formula  space group  case  measured  method  remark  result
trigonal MnS₂Zn  P3m1  -  -  r²SCAN+U  -  G 25 GPa; modulus of elasticity in tension 66 GPa
rhombohedral NiO₃Pr  -  -  -  r²SCAN  4f moments left out  magnetic moment 0.20 Bohr magnetons per atom
NaFeF4  P21/c  -  volume = 12.99 Å³/atom (diffraction)  r²SCAN+U  -  V/N 12.8 Å³/atom
MnGa2  P4/mmm  -  -  r²SCAN  -  V/N 16.3 Å³/atom
MgZr3Zn4  I4/mmm  (100) surface  -  r²SCAN  -  E_vac − E_F 4.21 eV
orthorhombic AsCaNaO₄  Pnma  -  -  r²SCAN  -  ρ_calc 3.37 g/cc; energy above the convex hull of competing phases -46 meV per atom; cohesive energy (E_coh) 4.79 eV/atom
monoclinic Ag₅Cl₅Hg₄P₈  C2/m  -  -  r²SCAN  -  formation energy -0.38 eV/atom
inverse Heusler Mn₂RuSi  -  -  -  r²SCAN  -  ρ_calc 8.14 g/cc; energy above the convex hull of competing phases 52 meV per atom; cohesive energy (E_coh) 4.72 eV/atom; electronic density of states at the Fermi level N(E_F) 0.37 per eV per atom